Formula, Space group, Case, observed, Theory, Remark, Result
CuAu-ordered InCuSe₂, -, -1% biaxial strain in the (001) plane, unstrained InCuSe2 (I-42d): highest zone-centre phonon = 212 cm⁻¹ (unpolarised far-infrared reflectivity), r2SCAN meta-GGA, without LO-TO splitting, ω_max(Γ) 212 1/cm
FePd, "Pm3̄m, #221", -, "FePd (disordered fcc, Fm-3m): saturation moment per atom = 1.5 μB (298 K, atomically disordered)", PBE+SOC, not the ground state, net magnetic moment μ 1.71 μ_B/atom
Sn₂CuAu, "P3m1, #156", +1% uniaxial strain along [0001], -, DFT (PBEsol), doubtful, E(ε) − E(0) 0.920 meV/atom; uniaxial normal stress (compression negative) 1.446 GPa
HfCu₃CsSe₄, "P4̄3m, #215", -, -, DFT (PBE), -, theoretical minimum direct band gap 1.275 eV
Hg2SSe, P3m1, -2.4% biaxial strain in the (0001) plane, -, PET-MAD-S 1.6 (machine-learned potential), -, E(ε) − E(0) 7.878 meV/atom; mean in-plane stress σ∥ (positive = tensile) -1.893 GPa
ScAuCs₂Cl₆, "P3̄m1, #164", -, -, PET-OMat-S (machine-learned potential), -, E_form -1.84 eV/atom
Al₄GaInSb₆, "P3m1, #156", -, -, DFT (PBEsol), doubtful: the gap is so narrow that the bands may be inverted, conduction-band effective mass 0.05 mₑ
WTaCN, "Cm, #8", -, -, DFT (PBE), -, electronic density of states near the Fermi level (within about 0.2 eV) 0.095 states/eV per atom